In the lab, AgGaS2 (I-42d) shows a highest zone-centre phonon of 368.3 cm⁻¹ (E(TO) mode). Within RPBE, chalcopyrite silver gallium sulfide (remark: without LO-TO splitting) is found to have an ω_max(Γ) of 321 cm⁻¹.